Simulation summary

In₃P₂Sb (space group I4̄m2) was studied in MACE-MPA-0 (machine-learned potential) (remark: without LO-TO splitting), where its top zone-centre optical mode equals 298 cm^-1. As measured, In3P2Sb (alloy, F-43m) has a highest zone-centre phonon of 295 cm⁻¹ (film, room-temperature Raman scattering).

Au₂Na₂TeSe (space group P4mm) (at 1 GPa) was studied in PET-MAD-S 1.6 (machine-learned potential), where its lowest ω_opt(Γ) (< 0 if imaginary) equals -61.57 cm^-1.

Within MS2, Bi₂Ag₂Au (space group Cmce) is found to have a DOS within ~0.2 eV of EF of 0.398 states/eV per atom.

Within LDA, rock-salt scandium monophosphide (space group Fm3̄m) (remark: without LO-TO splitting) is found to have a top zone-centre optical mode of 331 cm^-1.

Within PBE, cubic perovskite monostrontium ruthenate (at 2.5 GPa) is found to have a DOS within ~0.2 eV of EF of 0.524 states/eV per atom, a DOS spin polarization near EF of 3.23 % and a largest local magnetic moment (spin contribution) of 0.855 μ_B. Experiment gives SrRuO3 (perovskite, Pnma) at ambient pressure an ordered moment of 1.4 μB (for Ru, neutron diffraction).

cubic zirconium(III) nitride (+4.5% biaxial strain in the (110) plane) was studied in PBEsol, where its lowest ω_opt(Γ) (< 0 if imaginary) equals 379.6 cm^-1.

A nanosheet of Ge₄P₂BrCl (+6% uniaxial strain in its plane, at right angles to a shortest lattice vector, other dimensions held) was studied in PBEsol, where its average distance from each atom to its closest neighbor equals 2.464 Å, its thickness between the outermost atoms equals 8.227 Å, its distance from phosphorus to the closest atom in its first coordination shell equals 2.404 Å and its largest P–ligand distance in the first coordination shell equals 2.469 Å.

Within r²SCAN, lead zirconate titanate 50/50 (space group P4/mmm) is found to have a transverse wave speed cT in a polycrystalline solid of 3.381 km s⁻¹ and a Debye temperature ΘD from the average sound velocity of 473.7 K.

Within PET-OMat-S (machine-learned potential), copper iron tin sulphide (space group I4̄2m) (+3% uniaxial strain along [110]) is found to have an energy difference ΔE with respect to the unstrained lattice of 4.224 meV atom⁻¹ and a uniaxial stress σ (positive in tension) of 2.150 GPa.

GaInO₃ (space group Cm) (+1% uniaxial strain along [010]) was studied in PBEsol, where its lattice parameter a equals 12.16 Å, its cell parameter along the b axis equals 3.208 Å, its lattice parameter c equals 6.412 Å, its calculated density equals 6.428 g/cm^3, its average distance from each atom to its closest neighbor equals 1.956 Å and its distance from gallium to the closest atom in its first coordination shell equals 1.879 Å.

Mn₅Mg₇O₁₂ (space group P3m1) was studied in PBE+U, where its formation enthalpy equals -2.59 eV per atom.

Within rigid-ion Morse (force field), cubic BaTiO3 (space group Pm-3m) (+0.75% biaxial strain in the (110) plane) is found to have an energy difference ΔE with respect to the unstrained lattice of 1.536 meV atom⁻¹ and a mean in-plane stress σ∥ (positive = tensile) of 2.530 GPa.

Ge₃Si (space group P3m1) (+2.4% biaxial strain in the (0001) plane) was studied in PBEsol, where its atomic volume equals 23.0 A^3/atom.

cadmium monoxide (space group P4₂/mnm) was studied in PET-MAD-S 1.6 (machine-learned potential), where its GH equals 11.70 GPa, its E_VRH equals 33.72 GPa, its c11 equals 94.76 GPa, its c12 equals 87.22 GPa, its c13 equals 105.0 GPa and its c33 equals 160.4 GPa.

Pb2HfTiO6 (space group Pmm2) (-1% uniaxial strain along [010]) was studied in PBEsol, where its largest Ti–ligand distance in the first coordination shell equals 2.037 Å and its ⟨ε⊥⟩ equals 0.352 %.

Within PBEsol, Ti2CoCu (space group P4/mmm) is found to have an atomic volume of 13.3 A^3/atom.

TiHf₃C₄ (space group Pm3̄m) was studied in PBEsol, where its bulk elastic modulus equals 255 GPa.

Within LDA (VWN), CuNiIrRu (space group Pmm2) (-1.5% uniaxial strain along [100]) is found to have a DOS within ~0.2 eV of EF of 0.992 states/eV per atom and a Fermi velocity averaged over the Fermi surface of 3.051 10⁵ m/s.

Within r²SCAN, Ti₂ZrHfGe₂Si₆ (space group C2) is found to have an atomic volume of 15.6 A^3/atom.

MgZnO2 (space group P-4m2) (-2% biaxial strain in the (001) plane) was studied in PBE, where its lattice parameter a equals 3.218 Å, its lattice parameter c equals 4.683 Å, its calculated density equals 4.165 g/cm^3, its average distance from each atom to its closest neighbor equals 1.983 Å, its distance from oxygen to the closest atom in its first coordination shell equals 1.976 Å and its largest O–ligand distance in the first coordination shell equals 2.004 Å.

ferrous selenide (space group Cmme) was studied in LDA, where its atomic volume equals 17.6 A^3/atom. Measurements on FeSe (P4/nmm) find a volume of 19.68 Å³/atom (293 K, diffraction).

Within r²SCAN, LaAlO3 (space group I4/mcm) (+4.5% shear strain between [110] and [001]) is found to have a calculated smallest direct gap of 4.139 eV. Experiment gives unstrained LaAlO3 (perovskite, R-3c) a band gap of 5.6 eV.

Within MACE-MPA-0 (machine-learned potential), Al₃NPSb (space group P3m1) (-1.5% uniaxial strain along [11-20]) is found to have an energy difference ΔE with respect to the unstrained lattice of 0.695 meV atom⁻¹ and a uniaxial stress σ (positive in tension) of -0.773 GPa.

Within PBEsol, a nanosheet of Sc₂Se₂Te (remark: doubtful) is found to have an E_vac − E_VBM of 5.27 eV.